Simulation summary

When MgZn3O4 (space group P-43m) is calculated with r²SCAN, the formation energy is -1.93 eV per atom. When Pb2Pt (space group Fm-3m, no. 225) is calculated with HSE12s+SOC, the volume is 25.1 Å³ per atom. We ran r²SCAN on KTaO3 (space group Pm-3m) (+1% uniaxial strain along [110]) and found that its calculated smallest direct gap is 3.175 eV. Experiment gives unstrained KTaO3 (Pm-3m) a smallest direct gap of 4.35 eV (single crystal, spectroscopic ellipsometry). We ran HSE12 on Ca2Cl2FH (space group P-4m2, no. 115) and found that its elastic constant C13 is 37.63 GPa, its elastic constant C33 is 40.66 GPa, its elastic constant C44 is 32.46 GPa, its Poisson's ratio (Hill average) is 0.268, its longitudinal speed of sound in a polycrystal is 5.303 km/s and its transverse speed of sound in a polycrystal is 2.986 km/s. When AgAl2BrO3 (space group Cm, no. 8) is calculated with r²SCAN (remark: doubtful), the hole mass (harmonic mean over directions) is 0.639 m_e. We ran GGA-PBEsol on BiCl6InK2 (space group R3, no. 146) and found that its static dielectric constant is 15.0. We ran r²SCAN on Mg2O4Si (space group Cmc21, no. 36) (at 10 GPa) (remark: without LO-TO splitting) and found that its highest zone-center phonon frequency is 940 cm⁻¹. In experiments on Mg2O4Si (spinel, Fd-3m) at ambient pressure, the highest zone-centre phonon is 837 cm⁻¹ (powder, micro-Raman). When CoMo4Nb (space group Cmm2, no. 35) (on the lattice of NbWMo4) is calculated with GGA-PBEsol, the density of states within about 0.2 eV of the Fermi level is 0.976 states/eV per atom, the spin polarisation near the Fermi level is -23.95 % and the largest spin moment on one atom is 0.823 μB.